First-principles data

With r2SCAN, we obtain for Ni₄Pt₃ (space group Imm2, orthorhombic) a magnetic moment of 0.6 μB/atom.

Calculations on HfFe2Pd9 (space group P4/mmm) with r2SCAN yield a magnetic moment of 0.7 μB/atom.

With PBEsol, we obtain for Ca2RuAg3O6 (space group C2/m) a magnetic moment of 0.2 μB/atom.

Calculations on Pt3NiZn (space group Cmcm) (spins alternating (001) planes) with PBEsol yield a magnetic moment of 0.0 μB/atom.

With vdW-DF2, we obtain for AgNi₂IO₆ (space group R3, rhombohedral) (remark: not the ground state) a magnetic moment of 0.4 μB/atom.

Calculations on Sr₂CoWO₆ (space group Fm3̄m, cubic) (+1.6% (001) biaxial strain) with revTPSS yield a magnetic moment of 0.3 μB/atom.

With LDA, we obtain for TiWMoCo (space group Imm2, orthorhombic) (using the TiNbMoCo cell parameters) a magnetic moment of 0.0 μB/atom.

Calculations on Mo2Ag2CoAl3 (space group P4mm) with PBEsol yield a magnetic moment of 0.2 μB/atom.

With HSE06, we obtain for CoRu₅Sn₆ (space group C2/m, monoclinic) (+2.4% (001) biaxial strain) a magnetic moment of 0.4 μB/atom.

With r2SCAN, we obtain for MnAg5 (space group Cmmm) a magnetic moment of 0.7 μB/atom.

With optB88-vdW, we obtain for MnFeGe (space group Pmmn, orthorhombic) (+2.4% (001) biaxial strain) a magnetic moment of 1.6 μB/atom.

Calculations on Sc₃HfCo₄ (space group Pmmm, orthorhombic) (AFM, alternating (100) planes) with GAM yield a magnetic moment of 0.0 μB/atom.

Calculations on NbTa₂Fe₃ (space group P4/mmm, tetragonal) with TPSS yield a magnetic moment of 0.5 μB/atom.

With LDA, we obtain for MnCu₅P (space group P4/mmm, tetragonal) a magnetic moment of 0.6 μB/atom.

With HSE12, we obtain for Pr₂Zr₂O₅S₂ (space group I4/mmm, tetragonal) (under 10 GPa pressure) a magnetic moment of 0.4 μB/atom.

Calculations on Ru5Si3 (space group Cmmm) with r²SCAN-L yield a magnetic moment of 0.1 μB/atom.

Calculations on TaFeIrNi (space group Pmmm, orthorhombic) with PBEsol+SOC yield a magnetic moment of 0.4 μB/atom.

Calculations on MoMnGe (space group P6̄2m, hexagonal) with WC yield a magnetic moment of 0.5 μB/atom.

When FeB (Pnma) is measured, the saturation moment per atom is 0.55 μB (beta-FeB type, 4 K, magnetometry). Calculations on B27 FeB with PBEsol yield a magnetic moment of 0.6 μB/atom.

Calculations on RbIrAsO₆ (space group P312, trigonal) with PBEsol yield a magnetic moment of 0.1 μB/atom.

With HSE06, we obtain for BaGd₂Se₃ (space group C2/m, monoclinic) (-0.8% (100) biaxial strain) a magnetic moment of 0.0 μB/atom.

With r²SCAN+rVV10, we obtain for MgCu₂ZnO₄ (space group Pmm2, orthorhombic) a magnetic moment of 0.2 μB/atom.

Calculations on CrNbZn₄ (space group F4̄3m, cubic) with vdW-DF yield a magnetic moment of 0.2 μB/atom.

With PBEsol, we obtain for WV3O8 (space group Cmmm) (+1% biaxial strain in the (001) plane) a magnetic moment of 0.4 μB/atom.

Calculations on VAu₇ (space group I4/mmm, tetragonal) with PBEsol yield a magnetic moment of 0.3 μB/atom.

Calculations on Co₂Pt₂Ni₃ (space group C2/m, monoclinic) (+1.6% uniaxial strain parallel to [010]) with r2SCAN yield a magnetic moment of 1.0 μB/atom.

With PBEsol, we obtain for Ti₃Ag₃Au (space group Cmmm, orthorhombic) (-2.4% (010) biaxial strain) a magnetic moment of 0.1 μB/atom.

Calculations on Hf₃TiCu₆ (space group Amm2, orthorhombic) with r2SCAN yield a magnetic moment of 0.2 μB/atom.

Calculations on NdSCl (space group P4/nmm, tetragonal) with HSE06+SOC yield a magnetic moment of 1.0 μB/atom.

Calculations on Ru₂FeAl (space group Fm3̄m, cubic) with TM (remark: not the ground state) yield a magnetic moment of 0.8 μB/atom.

Calculations on ZrVS3Se (space group Pm) (+1.5% uniaxial strain along [010]) with LDA yield a magnetic moment of 0.2 μB/atom.

Calculations on VSi4C5 (space group R3m) with LAK yield a magnetic moment of 0.1 μB/atom.